RbO<sub>2</sub>Cl [#63], -1% equibiaxial strain in (001) by LDA => energy relative to the unstrained cell 0.614 meV/atom, mean in-plane stress, positive in tension -0.545 GPa
Ta<sub>2</sub>HfW<sub>5</sub> [#25] by PBEsol (remark: without LO-TO splitting) => highest zone-center phonon 239 cm-1
B4PAsSb2 [Pmm2] by PBEsol => lowest optical phonon at the zone centre (negative if imaginary) 107.2 cm⁻¹, mean lattice thermal conductivity at 300 K 144.6 W/(m K), mean lattice thermal conductivity at 300 K with a single isotope of each element 173.6 W/(m K)
NbTaWMo [Cmm2] by r²SCAN+SOC => density of states within about 0.2 eV of the Fermi level 0.690 states/eV per atom, mean Fermi velocity 5.668 10⁵ m/s
zinc orthosilicate-V by r²SCANh => calculated band gap 3.94 eV [measured: Zn2SiO4 (willemite, R-3): band gap 5.4 eV]
BeHg<sub>3</sub>SeTe<sub>3</sub> [#160] by PBE0 => calculated band gap 0.72 eV
CdHgTe2 [P-4m2], at 8 GPa by MGGAC => calculated band gap 1.57 eV
strontium carbonate (SrCO<sub>3</sub>) [#160] by MS0 => formation energy -2.38 eV/atom [measured: SrCO3 (strontianite, Pnma): formation enthalpy -291.4 kcal/mol]
Al<sub>4</sub>P<sub>3</sub>N [#215] by PET-MAD-S 1.6 (machine-learned potential) => volume 17.5 Å³/atom
MgScIrGe [F-43m] by PET-OMat-S (machine-learned potential) => bulk modulus 118 GPa
Ag4TeSe [P21] by PET-OMAD-S+D3(BJ) (machine-learned potential) (remark: doubtful: it relaxed to a cell whose proportions differ from the given one's by over 8%) => bulk modulus 78 GPa
cubic niobium stannide, -1% axial strain in the [111] direction by r²SCAN => lowest optical phonon at the zone centre (negative if imaginary) 73.75 cm⁻¹
Ba<sub>2</sub>MgP<sub>2</sub> [#36] by r²SCAN => density 3.912 g/cm³, mean distance to the nearest neighbour 2.857 Å, lattice constant a 4.486 Å, lattice constant b 16.96 Å, lattice constant c 8.053 Å, mean distance from the P site to its first shell of neighbours 3.072 Å
BaSF [C2/m] by HSEsol+SOC => calculated smallest direct gap 3.619 eV [measured: band gap 2.7 eV (optical reflectance)]
beryllium telluride (BeTe) [#136] by PET-OMAD-S (machine-learned potential) (remark: without LO-TO splitting) => highest zone-center phonon 509 cm-1 [measured: BeTe (F-43m): highest zone-centre phonon 461 cm⁻¹ (film, Raman scattering)]
beryllium selenide (BeSe) [#136] by r²SCAN+D3(BJ) => static dielectric constant 7.2
Sn<sub>7</sub>S<sub>2</sub>Se<sub>2</sub>Te<sub>3</sub> [#166] by PBEsol => bulk modulus 53 GPa
Ca<sub>2</sub>Zn<sub>2</sub>SiAs [#187] by PBEsol => lowest optical phonon at the zone centre (negative if imaginary) -44.51 cm⁻¹
D022 tantalum trialuminide, -1% equibiaxial strain in (001) by HISS+SOC => lowest optical phonon at the zone centre (negative if imaginary) 172.6 cm⁻¹
Ti6Ga2C [P4/mmm], +2% uniaxial strain along [001], other dimensions held by PET-MAD-S 1.6 (machine-learned potential) => lowest optical phonon at the zone centre (negative if imaginary) 120.2 cm⁻¹
Zr<sub>2</sub>CuZn<sub>6</sub> [#191] by SG4 (remark: without LO-TO splitting) => highest zone-center phonon 260 cm-1
TiNbMoZn [P4mm], -1% uniaxial strain along [001] by PET-OMat-S (machine-learned potential) => volume 16.2 Å³/atom
YAu<sub>2</sub> [#139], at the lattice parameters of HfAu<sub>2</sub> by LDA (VWN) => density of states within about 0.2 eV of the Fermi level 0.330 states/eV per atom, mean Fermi velocity 6.971 10⁵ m/s
Pt<sub>7</sub>Ni [#225] by EAM (force field) (remark: without LO-TO splitting) => highest zone-center phonon 189 cm-1